Computed values

Formula	Symmetry	Case	Method	Remark	Result	lab value
Al8Fe4Sr	I4/mmm, No. 139	-	DFT (r2SCAN)	-	total magnetic moment per atom 0.64 μB/atom	-
K2Ba2OTe2	I4/mmm	-	r2SCAN+rVV10	-	ρ 4.43 g/cm3; energy relative to competing phases 78 meV atom⁻¹; E_coh per atom 3.90 eV atom⁻¹	-
CrOF	Pmmn, No. 59	-	r2SCAN+rVV10	-	maximum on-site magnetic moment 2.43 μ_B; volume magnetization μ0M 0.00 T; energetic preference for ferromagnetism over the lowest-lying alternative ordering -1 meV per magnetic atom	-
ZnPt3Sc2	Cmmm, No. 65	-	DFT (r2SCAN)	-	total magnetic moment per atom 0.00 μB/atom	-
W3Sr2Na2O12	R32, No. 155	-	hybrid DFT (HSE06)	-	total magnetic moment per atom 0.00 μB/atom	-
Ir2RhNi9	C2/m, No. 12	-	DFT (r2SCAN)	-	total magnetic moment per atom 0.79 μB/atom	-
Hf2BiAgO6	Pmn2_1, No. 31	-	DFT (r2SCAN)	-	calculated energy gap 3.30 eV	-
IrAuS2	P2/c, No. 13	-	vdW-DF3-opt2	-	formation energy -0.17 eV atom⁻¹	-
CrCo2I6	Pnnm, No. 58	-	a study of an altermagnet's splitting in HSE06 (with r2SCAN+U+rVV10's k-mesh correction)	-	average altermagnetic splitting ⟨ΔE⟩ from HSE06 0.044 eV	-
ThOTe	P4/nmm	-	DFT (r2SCAN)	-	formation energy -2.90 eV atom⁻¹	-
Sn3Ni	Cmce, No. 64	-	DFT (r2SCAN)	-	ρ 8.08 g/cm3; energy relative to competing phases 85 meV atom⁻¹; E_coh per atom 3.63 eV atom⁻¹; DOS(EF) 0.37 per eV per atom	-
alpha-NaS	P-62m	-	hybrid DFT (HSE06)	-	volume 22.6 Å³/atom	NaS (R-3m): volume = 26.23 Å³/atom (diffraction)
CuY2AgTe4	P3m1, No. 156	-	r2SCAN+rVV10	-	ρ 6.04 g/cm3; energy relative to competing phases 32 meV atom⁻¹; E_coh per atom 4.30 eV atom⁻¹	-
In4PtSr	Cmcm, No. 63	-	DFT (r2SCAN)	-	ρ 8.34 g/cm3; energy relative to competing phases -1 meV atom⁻¹; E_coh per atom 3.46 eV atom⁻¹; DOS(EF) 0.32 per eV per atom	-
lead tin fluoride	P4/mmm, No. 123	-	hybrid DFT (HSE06)	-	calculated energy gap 4.39 eV	PbSnF4 (fluorite, Fm-3m): band gap = 3.5 eV (quenched to room temperature)
cesium peroxide	Cmce, No. 64	-	hybrid DFT (HSE06)	-	calculated energy gap 3.26 eV	-
SnKSb	P6_3mc, No. 186	-	r2SCAN+rVV10	-	ρ 4.31 g/cm3; energy relative to competing phases -46 meV atom⁻¹; E_coh per atom 2.82 eV atom⁻¹	-
CuTaS3	Cm	no spin	DFT (r2SCAN)	-	volume 20.4 Å³/atom	CuTaS3 (Pnma): volume = 19.80 Å³/atom (diffraction)
titanium trichloride	P-1, No. 2	bands: r2scan	constrained RPA (on r2SCAN's bands without spin)	-	cRPA Hubbard U for the frontier d bands 4.2 eV; cRPA Hund's coupling J for the frontier d bands 0.42 eV; U/W for the frontier d manifold in the constrained random-phase approximation 4.74; interionic electron-transfer cost normalised to the hopping-induced spread of the orbitals 3.23	-
Sc4CoGe	P4/mcc	-	DFT (r2SCAN)	-	total magnetic moment per atom 0.00 μB/atom	-
Zr2SnN4	Fd-3m	-	DFT (r2SCAN)	-	total magnetic moment per atom 0.00 μB/atom	-
BaRh3Pb3	R-3m	-	DFT (r2SCAN)	-	formation energy -0.14 eV atom⁻¹	-
tellurium trioxide	P6_322, No. 182	-	DFT (r2SCAN)	-	ρ 6.65 g/cm3; energy relative to competing phases 76 meV atom⁻¹; E_coh per atom 3.55 eV atom⁻¹	TeO3 (α): density = 5.07 g/cm³
HfLi2I6	R3, No. 146	-	r2SCAN+rVV10	-	energy relative to competing phases 35 meV atom⁻¹	-
strontium metatantalate	P4/mmm, No. 123	-	DFT-PBEsol	-	total magnetic moment per atom 0.00 μB/atom	-
LaMn4Al8	I4/mmm	-	DFT (r2SCAN)	-	volume 16.2 Å³/atom	-
PtI3Cl	Pc	-	r2SCAN+rVV10	-	formation energy -0.26 eV atom⁻¹	-
PrBi2O4Cl	P4/mmm	-	r2SCAN+rVV10	4f moments left out	total magnetic moment per atom 0.00 μB/atom	-
LiCaF3	R-3c	-	DFT-PBE	-	total magnetic moment per atom 0.00 μB/atom	-
V3CoO6	P1, No. 1	-	r2SCAN+U	-	formation energy -2.25 eV atom⁻¹	-
Co3S8	R-3	-	DFT (r2SCAN)	-	volume 15.0 Å³/atom	-
KTlAl2Se4	I422	-	r2SCAN+rVV10	-	calculated energy gap 3.22 eV	-